formula, space group, system, lab value, method, remark, result
Hf2S3Se, -, sheet, -, r²SCAN, -, conduction band minimum below the vacuum level 5.06 eV
diamond (carbon), -, -1.5% uniaxial strain along [110], -, GGA-PBEsol, -, energy relative to the unstrained structure 4.841 meV atom⁻¹; stress along the uniaxial loading direction (positive for tension) -18.21 GPa
PtNi3Si4, Pm, -, -, AM05, -, average volume per atom 12.5 A^3/atom
In2GaAlO6, #187, +2.4% uniaxial strain along [0001], -, SevenNet-l3i5 (machine-learned potential), -, average volume per atom 11.7 A^3/atom
Ti3VS5Se3, #156, on the lattice of Mo3VS5Se3, -, PBE+D3(BJ), -, magnetic moment per atom 0.07 Bohr magnetons per atom
γ-Si3N4, Fd-3m, -1% biaxial strain in the (001) plane, -, CHGNet 0.3.0 (machine-learned potential), -, energy relative to the unstrained structure 2.343 meV atom⁻¹; average in-plane stress (σ_xx + σ_yy)/2 (tensile > 0) -4.623 GPa
zinc blende vanadium nitride, -, -, VN (Fm-3m): volume 8.77 Å³/atom (diffraction), CHGNet 0.3.0 (machine-learned potential), not the ground state, average volume per atom 11.1 A^3/atom
HgZn2STe2, #156, -, -, GGA-PBE, -, isotropic shear modulus μ (Hill approximation) 17.25 GPa; Hill-averaged Young's modulus 45.68 GPa; elastic stiffness coefficient c11 65.08 GPa; elastic stiffness coefficient c12 30.76 GPa; elastic stiffness coefficient c13 28.39 GPa; elastic stiffness coefficient c33 86.54 GPa
PbRu3O8, #65, -0.5% biaxial strain in the (001) plane, -, GGA-PBE, -, N(E) within ~0.4 eV of E_F 0.613 states/eV per atom; energy relative to the unstrained structure 0.524 meV atom⁻¹; average in-plane stress (σ_xx + σ_yy)/2 (tensile > 0) -1.260 GPa
MnGa, #198, -, -, GGA-PBE, -, calculated bandgap 0.00 eV
CsHClF, #46, -1% biaxial strain in the (010) plane, -, HSE06@PBE, -, calculated bandgap 6.66 eV
Pb4SSe2Te, #8, +0.75% biaxial strain in the (100) plane, -, GGA-PBEsol, -, unit-cell parameter a 14.28 angstrom; lattice constant b 4.372 angstrom; unit-cell edge length c 7.561 angstrom; mass density 8.190 g/cm3; average nearest-neighbor distance ⟨d_NN⟩ 3.029 angstrom; shortest Se nearest-neighbour distance 3.051 angstrom